DFT results

Rb5Li6B11O22 (space group C2); r2SCAN+rVV10; mean atomic volume 12.1 Å³ per atom; vs experiment: volume 12.34 Å³/atom (153 K, diffraction)
diopside (CaMgSi2O6) (space group C2/c); r2SCANh; bulk modulus 118 GPa; vs experiment: bulk modulus 113 GPa (clinopyroxene, elasticity measurement)
zinc-blende GaAs; PET-OMat (a learned potential that was trained on PBE), at its own relaxed structure and not DFT's; mean atomic volume 23.8 Å³ per atom; vs experiment: volume 22.59 Å³/atom (diffraction)
BiO(IO3) (space group Pca21), on the r2SCAN+rVV10 structure; PBEsol with ACBN0's U's; calculated energy band gap 3.13 eV; vs experiment: band gap 3.0 eV (powder, UV-vis diffuse reflectance)